Computed values

crystal	symmetry	case	expt.	theory	net magnetic moment μ [μB/atom]
monoclinic Hf4V	C2/m	-	-	HSE06	0.47
tetragonal Dy2VAsO8	I-4m2	(1,1) superlattice	-	r²SCAN	0.83
trigonal GdLuO3	P3m1	(1,1) superlattice	-	r²SCAN	1.40
Fe2Co4AlGa	P4/mmm	1 + 1 superlattice	-	TASK	1.33
fcc Ni	-	-	saturation moment per atom = 0.6 μB (fcc)	LDA (VWN)	0.63
rhombohedral LiSmSe2	R-3m	-	-	HSE06	1.25
tetragonal SmCoSi	P4/nmm	-	-	LDA	1.98
tetragonal CoNi	P4/nmm	(4,4) superlattice	CoNi (alloy, Fm-3m): saturation moment per atom = 1.235 μB (magnetic induction)	TM	1.17